How well do first-principles methods describe MgO (Fm-3m)?

Highest zone-center phonon (calculated without LO-TO splitting)
- calculated, optB86b-vdW: 386 cm⁻¹
- calculated, r²SCAN+D3(BJ): 413.3 cm⁻¹
- calculated, HSE06 hybrid DFT: 393 cm⁻¹
- calculated, BLYP: 346 cm⁻¹
- calculated, DFT (PBEsol): 393.1 cm⁻¹
- calculated, HSE06+D3: 428 cm⁻¹
- calculated, PET-MAD, harmonic, on a structure that the potential relaxed and DFT didn't: 404 cm⁻¹
- calculated, r²SCAN0: 414 cm⁻¹
- calculated, DFT (PBE): 367.8 cm⁻¹
- calculated, BEEF-vdW: 363 cm⁻¹
- calculated, DFT-LDA: 410.5 cm⁻¹
- calculated, PET-OMAD, harmonic, on a structure that the potential relaxed and DFT didn't: 400 cm⁻¹
- calculated, PBE0: 393 cm⁻¹
- calculated, PET-OMAD-S (machine-learned potential): 398.8 cm⁻¹
- experiment: 396 cm⁻¹ (rocksalt, single crystal, 300 K, infrared spectroscopic ellipsometry)
- experiment: 401 cm⁻¹ (rocksalt, powder, IR absorption)

C44
- calculated, B3LYP: 156 GPa
- calculated, r2SCAN meta-GGA: 158.6 GPa
- calculated, CHGNet 0.3.0 (machine-learned potential): 87.73 GPa
- calculated, DFT (PBE): 143.2 GPa
- calculated, PBE0: 156 GPa
- calculated, PW91: 141.4 GPa
- calculated, DFT (PBEsol): 144.4 GPa
- calculated, DFT-LDA: 152.3 GPa
- calculated, PBE+U: 141.4 GPa
- calculated, LDA+U: 149.3 GPa
- calculated, MS2: 154 GPa
- calculated, HSE06 hybrid DFT: 156 GPa
- calculated, PET-OMAD-S (machine-learned potential): 149.3 GPa
- calculated, PBE+D3(BJ): 144.4 GPa
- experiment: 155 GPa (cubic, single crystal, 298 K)

C11
- calculated, r2SCAN meta-GGA: 320.6 GPa
- calculated, HSE06+D3: 352 GPa
- calculated, PET-OMAD-S (machine-learned potential): 295.9 GPa
- calculated, PET-OMat-S+D3(BJ) (machine-learned potential): 300.4 GPa
- calculated, r²SCAN+D3(BJ): 338.8 GPa
- calculated, PBE+D3(BJ): 302.8 GPa
- calculated, r²SCAN+rVV10: 321 GPa
- calculated, RPBE: 243 GPa
- calculated, DFT (PBE): 275 GPa
- calculated, HSE06 hybrid DFT: 306 GPa
- calculated, rSCAN: 325.2 GPa
- calculated, PBE0: 306 GPa
- calculated, rigid-ion Morse (force field): 295.4 GPa
- calculated, DFT (PBEsol): 295.4 GPa
- experiment: 297.9 GPa (rock salt, single crystal, 300 K, Brillouin light scattering with XRD)
- experiment: 291 GPa (single crystal)
- experiment: 286 GPa (single crystal, 293 K, ultrasonic)
- experiment: 297.08 GPa (single crystal, 298 K)